Computed values

r2SCAN+D3(BJ) run on C4H8N10O8 (P-1) finished: lattice constant a = 5.765 Å, lattice constant b = 7.298 Å, lattice constant c = 8.185 Å, density = 1.897 g/cm³, mean distance to the nearest neighbour = 1.197 Å, shortest distance from C to its first shell of neighbours = 1.312 Å; vs observed: a = 5.769, b = 7.321, c = 8.406 Å (single crystal, 296 K, single-crystal X-ray diffraction, on the paper's own axes)
HSE06+D3 run on As2Bi4Se3 (P-3m1, trigonal) finished: lattice constant a = 4.156 Å, lattice constant c = 16.75 Å, density = 8.099 g/cm³, mean distance to the nearest neighbour = 2.877 Å
r2SCAN meta-GGA run on Al5As2NSb2 (Cm, monoclinic) finished: lattice constant a = 6.867 Å, lattice constant b = 4.096 Å, lattice constant c = 16.55 Å, density = 3.908 g/cm³, mean distance to the nearest neighbour = 2.312 Å, β of the conventional cell = 98.13 °
DFT (PBEsol) run on FeMnNiPt (P4mm, tetragonal), P = 3 GPa (remark: not the ground state) finished: lattice constant a = 3.029 Å, lattice constant c = 5.478 Å, density = 12.05 g/cm³, mean distance to the nearest neighbour = 2.506 Å, shortest distance from Ni to its first shell of neighbours = 2.462 Å, longest distance from Ni to its first shell of neighbours = 3.029 Å
DFT (PBEsol) run on MnF3 (Pm-3m), spins alternating (001) planes finished: lattice constant a = 3.839 Å, density = 3.284 g/cm³, mean distance to the nearest neighbour = 1.918 Å; vs observed: MnF3 (triclinic, distorted rhombohedral, P-1): density = 3.66 g/cm³ (powder, X-ray diffraction)
r2SCAN meta-GGA run on Fe2Ni2PdPt (P4/mmm, tetragonal) finished: lattice constant a = 2.663 Å, lattice constant c = 10.78 Å, density = 11.53 g/cm³, mean distance to the nearest neighbour = 2.547 Å
r2SCAN meta-GGA run on L12 Co3V, biaxially strained by +2% in the (111) plane finished: lattice constant a = 3.513 Å, density = 8.726 g/cm³, mean distance to the nearest neighbour = 2.460 Å, shortest distance from Co to its first shell of neighbours = 2.460 Å, longest distance from Co to its first shell of neighbours = 2.508 Å, strain normal to the (111) plane = -0.908 %; vs observed: unstrained Co3V (Pm-3m): a = 3.564 Å (polycrystal, X-ray diffraction)
r2SCAN+D3(BJ) run on Nb3Se10V (Pm, monoclinic), biaxially strained by +1% in the (001) plane finished: lattice constant a = 8.217 Å, lattice constant b = 4.958 Å, lattice constant c = 8.849 Å, density = 5.157 g/cm³, mean distance to the nearest neighbour = 2.377 Å, shortest distance from Nb to its first shell of neighbours = 2.276 Å
r2SCAN meta-GGA run on CdPb2SnTe4 (P2/m, monoclinic) finished: lattice constant a = 7.781 Å, lattice constant b = 4.512 Å, lattice constant c = 7.843 Å, density = 7.393 g/cm³, mean distance to the nearest neighbour = 3.145 Å, β of the conventional cell = 109.4 °
r2SCAN meta-GGA run on AlCo2Ta2 (P4/mbm, tetragonal), biaxially strained by -1.5% in the (001) plane finished: lattice constant a = 6.720 Å, lattice constant c = 3.111 Å, density = 11.98 g/cm³, mean distance to the nearest neighbour = 2.484 Å, shortest distance from Co to its first shell of neighbours = 2.445 Å, longest distance from Co to its first shell of neighbours = 2.639 Å
r2SCAN meta-GGA run on TiB (titanium monoboride) (Pnma, orthorhombic), uniaxial [100] strain of +1.5% finished: lattice constant a = 6.196 Å, lattice constant b = 3.041 Å, lattice constant c = 4.540 Å, density = 4.556 g/cm³, mean distance to the nearest neighbour = 2.084 Å, shortest distance from B to its first shell of neighbours = 1.810 Å; vs observed: TiB (Pnma): a = 6.12, b = 3.06, c = 4.56 Å (diffraction, on the paper's own axes); unstrained TiB (orthorhombic, Pnma): density = 4.56 g/cm³ (theoretical (X-ray) density)
r2SCAN meta-GGA run on Cd6S2SeTe3 (Cm, monoclinic), biaxially strained by -1% in the (001) plane finished: lattice constant a = 14.54 Å, lattice constant b = 4.398 Å, lattice constant c = 12.59 Å, density = 5.461 g/cm³, mean distance to the nearest neighbour = 2.648 Å, shortest distance from Te to its first shell of neighbours = 2.784 Å